| Compound | Symmetry | System | Method | Remark | Result | measured |
|---|---|---|---|---|---|---|
| NaYbS2 | R-3m, No. 166 | - | r2SCAN+D3 | - | unit-cell edge length a 3.926 Å; lattice constant c 19.299 Å | a = 3.901, c = 19.736 Å (diffraction) |
| orthorhombic I | - | - | HSEsol | - | atomic volume 41.1 Å^3/atom | volume 41.15 Å³/atom (100 K, diffraction) |
| mullite-type Bi2Ga4O9 | - | - | r2SCAN+D3 | - | calculated smallest direct band-gap energy Eg,dir 3.42 eV | band gap 2.75 eV (powder) |
| Li2Mo2O5(SeO3)2 | Pmn21, No. 31 | - | revPBE | - | unit-cell edge length a 8.539 Å; lattice constant b 17.387 Å; lattice constant c 20.113 Å | - |
| 3R-CuCrO2 | - | - | r2SCAN | - | calculated smallest direct band-gap energy Eg,dir 2.20 eV | smallest direct gap 3.24 eV (powder, 295 K, diffuse reflectance) |
| MgO | Fm-3m | - | HSE06 | - | incompressibility 167 GPa | bulk modulus 160 GPa (cubic) |
| scheelite-type BaWO4 | - | - | AM05 | - | atomic volume 16.8 Å^3/atom | - |
| rock salt LiH | - | single point on the r2SCAN geometry | G0W0 and the Bethe-Salpeter equation, for the lowest exciton, which may be dark or indirect | - | calculated Eg,opt 5.12 eV | - |
| Ta4AlC3 | P63/mmc | - | MS2 | without LO-TO splitting | highest phonon wavenumber at q = 0 (without LO–TO splitting) 728 cm^-1 | highest zone-centre phonon 685 cm⁻¹ (α, highest Raman-active mode, E1g, Raman spectroscopy) |
| Ba2SmInSe5 | Cmc21, No. 36 | - | PBEsol | - | enthalpy of formation -1.64 eV per atom | - |
| Tl2CdSnSe4 | I-42m, No. 121 | - | LAK | - | unit-cell edge length a 8.405 Å; lattice constant c 7.093 Å | a = 8.048, c = 6.857 Å (X-ray diffraction) |
| C15 LaRu2 | Fd-3m, No. 227 | - | MACE-MPA-0 (a learned potential that was trained on PBE), at its own relaxed structure and not DFT's | - | atomic volume 19.1 Å^3/atom | volume 19.49 Å³/atom (diffraction) |
| rock salt BaO | - | single point on the r2SCAN geometry | r2SCANh | - | calculated smallest direct band-gap energy Eg,dir 3.12 eV | smallest direct gap 3.98 eV (NaCl type, single crystal, 2 K, direct gap at X point) |
| B1 YSb | - | - | HSEsol | - | incompressibility 68 GPa | bulk modulus 58 GPa |
| Nb4AlC3 | P63/mmc, No. 194 | - | MS2 | - | G (polycrystalline average) 156 GPa; orientation-averaged Young's modulus 381 GPa; isotropic Poisson's ratio 0.221; elastic modulus C11 446 GPa; elastic modulus C12 130 GPa; elastic modulus C13 136 GPa | shear modulus 127 GPa, Young's modulus 306 GPa, Poisson's ratio 0.2 (413 MAX phase) |
| AsI3 | R-3, No. 148 | geometry: r2SCAN-rVV10 | DD-r2SCANH with spin-orbit coupling | - | calculated VBM–CBM gap 2.69 eV | band gap 2.31 eV (90 K, indirect, optical absorption) |
| tenorite (CuO) | - | - | r2SCAN0 | without LO-TO splitting | highest phonon wavenumber at q = 0 (without LO–TO splitting) 703 cm^-1 | highest zone-centre phonon 625 cm⁻¹ (monoclinic (tenorite), powder, 300 K, Raman spectroscopy) |
| D023 HfAl3 | I4/mmm | - | PET-MAD (a learned potential that was trained on r2SCAN), at its own relaxed structure and not DFT's | - | atomic volume 16.9 Å^3/atom | - |
| Tl3CuNb2Se12 | P21/c, No. 14 | - | PBE0 | - | atomic volume 28.8 Å^3/atom | volume 26.09 Å³/atom (175 K, diffraction) |
| brownmillerite Sr2Co2O5 | Ima2, No. 46 | - | r2SCAN+D3 | - | elastic modulus C33 197 GPa; elastic modulus C44 51.0 GPa; elastic modulus C66 57.5 GPa | - |
| wolframite-type MgWO4 | P2/c, No. 13 | - | LAK | - | calculated smallest direct band-gap energy Eg,dir 3.97 eV | band gap 4.06 eV (wolframite, monoclinic) |
| Na2MnGe2Se6 | I4/mcm, No. 140 | - | revTPSS | - | enthalpy of formation -0.63 eV per atom | - |
| B20 FeGe | P213 | - | revPBE | - | magnetic moment per atom 0.54 μ_B/atom | saturation moment per atom 0.5 μB (cubic B20) |
| CeIn3 | Pm-3m | - | revPBE | - | enthalpy of formation -0.41 eV per atom | formation enthalpy -47.88 kcal/mol (AuCu3 type, 298 K, DTA) |